Calculations on ZnSe (+2% biaxial strain in the (111) plane, other dimensions held) with GW (G₀W₀@LDA) yield a calculated direct band gap of 1.552 eV. Measurements on unstrained ZnSe (F-43m) find a band gap of 2.71 eV (298 K). With Tersoff (force field), we obtain for SiGe (No. 44) (+1% biaxial strain in the (010) plane, other dimensions held) a strain energy per atom of 2.783 meV per atom and a half-trace of the in-plane stress tensor (compression negative) of 2.050 GPa. With PET-MAD-S 1.6 (machine-learned potential), we obtain for Zn<sub>2</sub>SSe (No. 156) a lowest ω<sub>opt</sub>(Γ) (< 0 if imaginary) of 48.66 cm^-1. With r²SCAN, we obtain for L12 PdCu<sub>3</sub> (-1% biaxial strain in the (111) plane) a calculated band gap of 0.00 eV. Experimentally, unstrained PdCu3 (Fm-3m) has a band gap of 0 eV (a metal, no gap). Calculations on CoNiTi<sub>2</sub>O<sub>6</sub> (No. 146) (+0.5% uniaxial strain along [0001]) with rigid-ion Morse (force field) yield a strain energy per atom of 0.199 meV per atom and a longitudinal stress in uniaxial tension (+) or compression (−) of 1.200 GPa. Calculations on Ti3BC2 (I4/mmm) (at 16 GPa) with PBE yield an atomic volume of 9.9 Å^3/atom. With PET-OMat-S (machine-learned potential), we obtain for RuPtNi<sub>2</sub>Ge<sub>4</sub> (No. 6) a lowest ω<sub>opt</sub>(Γ) (< 0 if imaginary) of 87.71 cm^-1. With HSE06@PBE, we obtain for CdHgZn<sub>2</sub>Te<sub>4</sub> (No. 82) a calculated band gap of 1.35 eV. With revPBE, we obtain for Na<sub>2</sub>ZnGeO<sub>4</sub> (No. 25) an atomic volume of 11.3 Å^3/atom. Experimentally, Na2ZnGeO4 (Pc) has a volume of 13.26 Å³/atom (diffraction). Calculations on Re3B (Cmcm) (at 6 GPa) with PBE yield an atomic volume of 12.3 Å^3/atom. As measured, Re3B (Cmcm) at ambient pressure has a volume of 12.21 Å³/atom (diffraction). Calculations on a two-dimensional crystal of WReS<sub>4</sub> (-1% uniaxial strain along a shortest lattice vector) with r²SCAN yield a work function of 4.26 eV. Calculations on YAg<sub>3</sub>C (No. 221) (on the lattice of ScAg3C) with revPBE+SOC yield a density of states within about 0.2 eV of the Fermi energy of 0.691 states/eV per atom. Calculations on Ca<sub>2</sub>Ni<sub>12</sub>As<sub>4</sub>P<sub>3</sub> (No. 174) with PBE yield a lattice parameter a of 9.268 Å and a unit-cell edge length c of 3.757 Å. Calculations on a two-dimensional crystal of HfZrS<sub>2</sub>Se<sub>2</sub> (-2% biaxial strain in its plane) with PBE yield an E<sub>vac</sub> − E<sub>VBM</sub> of 5.84 eV. Calculations on ZrTi<sub>3</sub>CrN<sub>5</sub> (No. 107) with RPBE (remark: doubtful: it includes the strain energy of another functional's geometry) yield a heat of formation of -1.48 eV atom⁻¹. Calculations on Sn<sub>4</sub>S<sub>2</sub>TeSe (No. 6) with r2SCAN+rVV10 yield a directional harmonic mean hole mass ⟨1/m<sub>h</sub>*⟩⁻¹ of 0.379 m0.